Crystal, Space group, Case, Functional, Cell volume per atom [Å3/atom], measured
Tb3Pd3Ga8, "Cmcm, no. 63", -, r²SCAN, 18.2, -
W6PoSe5S6, "C2/m, no. 12", -, r²SCAN+D4, 20.1, -
Ni2IrPt2AgAu, "Cmmm, no. 65", -, r²SCAN+rVV10, 14.2, -
Os5Ga2Si6, "I4122, no. 98", -, r²SCAN+rVV10, 14.0, -
Ni4O2(OH)3F, P2/m, -, r²SCAN+U, 8.5, -
IrSi2, "Fm-3m, no. 225", -, r²SCAN, 15.2, -
SnS, Im-3, -, r²SCAN+rVV10, 29.1, SnS (Pnma): volume = 24.19 Å³/atom (diffraction)
Y3SiTe2, "C2/m, no. 12", -, r²SCAN+rVV10, 27.8, -
Bi11CmO12(SO3)6, "P1, no. 1", -, r²SCAN, 14.1, -
BaTi3O7, P21/m, -, r²SCAN, 12.6, -
Zn15PdSn8O32, "P-1, no. 2", -, r²SCANh, 11.6, -
NaZrNbSi2As2, "Pmm2, no. 25", no spin, r²SCAN, 19.8, -
ZnMoTeO6, "P21212, no. 18", -, HSE06, 13.7, "volume = 13.16 Å³/atom (293 K, diffraction)"
Na2Mg2OS2, "I4/mmm, no. 139", -, r²SCAN+rVV10, 16.4, -
CsNaCa2Re2O10, "P21/m, no. 11", -, r²SCAN, 15.9, -
Ba4Cu7Sc2AlO6, Imm2, -, r²SCAN, 16.8, -
Ta4MoC5, "P63/mmc, no. 194", -, r²SCAN, 10.9, -
Mo3Zn, "Pm-3n, no. 223", -, r²SCAN, 15.0, -
WMnB, "Pnma, no. 62", -, r²SCAN, 10.6, -
Zr5CoRhIn, "P4/mmm, no. 123", -, r²SCAN, 19.8, -
Na2TaW5N8, "P-6m2, no. 187", -, r²SCAN, 10.5, -
W8Mo5Te26, "Ama2, no. 40", -, r²SCAN+rVV10, 27.0, -
AlSF, "P42/mmc, no. 131", -, r²SCAN, 14.1, -
hexagonal Mn5Si3, P63/mcm, -, r²SCAN, 12.7, volume = 12.44 Å³/atom (diffraction)